First-principles data

[HSEsol] ZrS2 (zirconium disulfide) [No. 164]: calculated E_g = 1.36 eV [expt.: band gap 1.68 eV (1T octahedral layered)]
[DFT-PBE] Ni3GeSi2 [No. 25], +2% (001) biaxial strain, out-of-plane dimension fixed: calculated E_g = 0.00 eV